A N-for-C substitution in 2H-SiC in P6$_3$mc (site fraction 1/18) was studied in TPSS, where its theoretical largest gap near E$_F$ equals 2.353 eV and its theoretical E$_{gap}$ (HOMO-LUMO) equals 0.000 eV. When undoped SiC (2H, P63mc) is measured, the band gap is 3.3 eV.
Within DFT (r2SCAN), TiSiC$_2$ in P3m1 is found to have a theoretical largest gap near E$_F$ of 1.372 eV and a theoretical E$_{gap}$ (HOMO-LUMO) of 1.372 eV.
Within HSE06@PBE, ordered Sn$_{0.75}$Ge$_{0.25}$O$_2$ in Pmmm is found to have a theoretical largest gap near E$_F$ of 2.611 eV and a theoretical E$_{gap}$ (HOMO-LUMO) of 2.611 eV.
Within DFT (LDA), Te substituting for S in WSeS in P-6m2 (1 in 8) is found to have a theoretical largest gap near E$_F$ of 0.715 eV and a theoretical E$_{gap}$ (HOMO-LUMO) of 0.715 eV. In the lab, WSeS (P3m1) shows an optical gap of 1.84 eV (film, 1 layer, photoluminescence band centre).
A neutral Bi-on-Ga antisite in BiGaO$_3$ in R3c (supercell of 30 atoms) was studied in HSEsol, where its theoretical largest gap near E$_F$ equals 3.356 eV and its theoretical E$_{gap}$ (HOMO-LUMO) equals 3.356 eV.
A neutral Th vacancy in ThCl$_4$ in I4$_1$/amd (supercell of 30 atoms) was studied in SCAN (remark: doubtful: the cell, or its vacuum, may be too small for this result), where its theoretical largest gap near E$_F$ equals 2.056 eV and its theoretical E$_{gap}$ (HOMO-LUMO) equals 2.056 eV.
Ga$_7$Te$_{10}$ in R32 was studied in hybrid DFT (HSE06), where its theoretical largest gap near E$_F$ equals 1.672 eV and its theoretical E$_{gap}$ (HOMO-LUMO) equals 1.672 eV.
Within DFT-PBE, Ga substituting for Si (next to 1 Ge and 3 Si) in GeSi3 in P3m1 (1 in 27) is found to have a theoretical largest gap near E$_F$ of 0.317 eV and a theoretical E$_{gap}$ (HOMO-LUMO) of 0.000 eV.
In$_2$GaAlN$_4$ in Pm was studied in AM05, where its theoretical largest gap near E$_F$ equals 0.652 eV and its theoretical E$_{gap}$ (HOMO-LUMO) equals 0.652 eV.
Within hybrid DFT (HSE06), Cu$_2$AlGaO$_4$ in P$\bar{3}$m1 is found to have a theoretical largest gap near E$_F$ of 2.668 eV and a theoretical E$_{gap}$ (HOMO-LUMO) of 2.668 eV. Experimentally, CuAl0.5Ga0.5O2 (alloy, R-3m) has a band gap of 2.84 eV (optical absorption).
Within DFT (r2SCAN), SbPbBiO$_6$ in P312 is found to have a theoretical largest gap near E$_F$ of 1.419 eV and a theoretical E$_{gap}$ (HOMO-LUMO) of 1.200 eV.
GaAlB$_2$N$_4$ in P3m1 was studied in DFT (r2SCAN), where its theoretical largest gap near E$_F$ equals 4.138 eV and its theoretical E$_{gap}$ (HOMO-LUMO) equals 4.138 eV.